Simulation summary

[HSE06] Hf2CoN (space group Cmcm), -1.6% uniaxial strain along [010]: density of states N(E) averaged over approximately E_F ± 0.2 eV = 0.348 states/eV per atom, strain energy = 2.860 meV/atom, stress along the uniaxial loading direction (positive for tension) = -4.325 GPa
[PBEsol] CaPtTe (space group I41md): density of states N(E) averaged over approximately E_F ± 0.2 eV = 0.339 states/eV per atom, polycrystalline shear modulus in the Voigt-Reuss-Hill approximation = 15.98 GPa, Young's modulus E in the Hill approximation = 44.80 GPa, elastic tensor component C11 = 96.57 GPa, elastic tensor component C12 = 49.97 GPa, elastic tensor component C13 = 66.04 GPa
[HSE06] Sc4AgZn (space group #123): density of states N(E) averaged over approximately E_F ± 0.2 eV = 0.966 states/eV per atom
[optB88-vdW] Pt3TeS3Se2 (space group P3m1): density of states N(E) averaged over approximately E_F ± 0.2 eV = 0.173 states/eV per atom
[r²SCAN+rVV10] CdSn3O4 (space group #38), +1% equibiaxial strain in (001): density of states N(E) averaged over approximately E_F ± 0.2 eV = 0.032 states/eV per atom
[PBEsol+D3(BJ)] Cu2GeTe3 (space group Imm2): density of states N(E) averaged over approximately E_F ± 0.2 eV = 0.189 states/eV per atom
[rVV10] ZrTiSe4 (space group #10), -1.5% equibiaxial strain in (100): density of states N(E) averaged over approximately E_F ± 0.2 eV = 0.227 states/eV per atom, strain energy = 4.072 meV/atom, ⟨σ_∥⟩ (tension positive) = -1.830 GPa
[r²SCAN+rVV10] Co2Ag3 (space group #166): density of states N(E) averaged over approximately E_F ± 0.2 eV = 0.517 states/eV per atom, spin polarisation in the vicinity of the Fermi level = -51.66 %, largest on-site spin moment = 2.047 Bohr magnetons
[r2SCAN] GaB4P4Sb (space group #44): density of states N(E) averaged over approximately E_F ± 0.2 eV = 0.023 states/eV per atom, polycrystalline shear modulus in the Voigt-Reuss-Hill approximation = 113.2 GPa, Young's modulus E in the Hill approximation = 264.3 GPa, Poisson's ratio (Hill) = 0.167, empirically estimated Vickers hardness = 17.09 GPa, polycrystalline longitudinal sound velocity = 8.277 km s⁻¹
[LDA (VWN)] TiIr6Rh (space group #225) (remark: doubtful): density of states N(E) averaged over approximately E_F ± 0.2 eV = 0.737 states/eV per atom
[rSCAN] CuZr2N (space group R3m): density of states N(E) averaged over approximately E_F ± 0.2 eV = 0.433 states/eV per atom, ⟨v_F⟩ = 3.037 10⁵ m/s
[PBEsol] NbRh2Zn (space group #123): density of states N(E) averaged over approximately E_F ± 0.2 eV = 0.757 states/eV per atom, ⟨v_F⟩ = 5.067 10⁵ m/s, polycrystalline shear modulus in the Voigt-Reuss-Hill approximation = 68.67 GPa, Young's modulus E in the Hill approximation = 186.3 GPa, elastic tensor component C11 = 289.4 GPa, elastic tensor component C12 = 161.0 GPa
[r2SCAN] Hf3ON (space group #160), in the unit cell of Hf3CN: density of states N(E) averaged over approximately E_F ± 0.2 eV = 0.366 states/eV per atom, Drude plasma energy ħω_p averaged over directions = 4.731 eV, ħω_p,ab = 3.829 eV, Drude plasma energy ħω_p along the c axis = 6.151 eV, mean ρ_0 × λ over crystal directions = 13.87 10⁻¹⁶ Ω m², in-plane ρλ product = 20.23 10⁻¹⁶ Ω m²
[r²SCAN+SOC] Mg3Ag2Zn (space group #65): density of states N(E) averaged over approximately E_F ± 0.2 eV = 0.260 states/eV per atom
[r2SCAN] dhcp Pd (space group P63/mmc), -1.6% uniaxial strain along [11-20]: density of states N(E) averaged over approximately E_F ± 0.2 eV = 2.039 states/eV per atom, ⟨v_F⟩ = 2.469 10⁵ m/s, strain energy = 1.221 meV/atom, stress along the uniaxial loading direction (positive for tension) = -2.002 GPa
[rVV10] HfSnS2Te2 (space group P3m1), +3% uniaxial strain along [11-20], other dimensions held: density of states N(E) averaged over approximately E_F ± 0.2 eV = 0.290 states/eV per atom, strain energy = 5.337 meV/atom, stress along the uniaxial loading direction (positive for tension) = 2.097 GPa
[r²SCAN+SOC] Zr2Mo3Ir (space group #166): density of states N(E) averaged over approximately E_F ± 0.2 eV = 0.704 states/eV per atom
[LDA] LaFeO3 (space group #74): density of states N(E) averaged over approximately E_F ± 0.2 eV = 0.493 states/eV per atom, spin polarisation in the vicinity of the Fermi level = -60.59 %, largest on-site spin moment = 2.848 Bohr magnetons; vs observed: LaFeO3 (orthorhombic perovskite, Pnma): ordered moment = 4.6 μB (for Fe)
[revTPSS] WMoVC3 (space group #174): density of states N(E) averaged over approximately E_F ± 0.2 eV = 0.483 states/eV per atom
[LDA] BaMg4Pb2Si (space group P4/mmm): density of states N(E) averaged over approximately E_F ± 0.2 eV = 0.339 states/eV per atom
[HSE12] Ta3In (space group #123): density of states N(E) averaged over approximately E_F ± 0.2 eV = 0.334 states/eV per atom, ⟨v_F⟩ = 6.242 10⁵ m/s
[BEEF-vdW] HgGeSb2 (space group R-3m): density of states N(E) averaged over approximately E_F ± 0.2 eV = 0.588 states/eV per atom, ⟨v_F⟩ = 8.635 10⁵ m/s
[rVV10] CuIn2SnBi (space group P3m1): density of states N(E) averaged over approximately E_F ± 0.2 eV = 0.569 states/eV per atom
[r²SCAN+rVV10+SOC] TiSeTe (space group #12): density of states N(E) averaged over approximately E_F ± 0.2 eV = 0.297 states/eV per atom
[optB86b-vdW] Co4Al3Ge (space group #123): density of states N(E) averaged over approximately E_F ± 0.2 eV = 0.533 states/eV per atom, spin polarisation in the vicinity of the Fermi level = 31.23 %, largest on-site spin moment = 0.530 Bohr magnetons
[mTASK] Mg3RhGa2 (space group Immm): density of states N(E) averaged over approximately E_F ± 0.2 eV = 0.402 states/eV per atom
[PBEsol] SrCaIr4Ge4 (space group #65), +0.5% equibiaxial strain in (001): density of states N(E) averaged over approximately E_F ± 0.2 eV = 0.274 states/eV per atom, strain energy = 0.705 meV/atom, ⟨σ_∥⟩ (tension positive) = 1.270 GPa
[r2SCAN] YNb2Ge2 (space group #139): density of states N(E) averaged over approximately E_F ± 0.2 eV = 0.280 states/eV per atom, Drude plasma energy ħω_p averaged over directions = 3.992 eV, ħω_p,ab = 4.594 eV, mean ρ_0 × λ over crystal directions = 20.61 10⁻¹⁶ Ω m², in-plane ρλ product = 16.58 10⁻¹⁶ Ω m², c-axis resistivity–mean free path product = 40.17 10⁻¹⁶ Ω m²
[HSE06] Ba4MgAl (space group #123), in the unit cell of Ba4MgIn: density of states N(E) averaged over approximately E_F ± 0.2 eV = 0.692 states/eV per atom
[rVV10] InSe (space group #216): density of states N(E) averaged over approximately E_F ± 0.2 eV = 0.612 states/eV per atom, ⟨v_F⟩ = 4.713 10⁵ m/s, total energy with respect to the R3m structure = 203.8 meV/atom
[r²SCAN+SOC] V5Cu (space group Cmmm): density of states N(E) averaged over approximately E_F ± 0.2 eV = 1.116 states/eV per atom
[HSE06] MgZr3N (space group Pmmm), -2.4% biaxial strain in the (100) plane: density of states N(E) averaged over approximately E_F ± 0.2 eV = 0.351 states/eV per atom, strain energy = 18.00 meV/atom, ⟨σ_∥⟩ (tension positive) = -6.647 GPa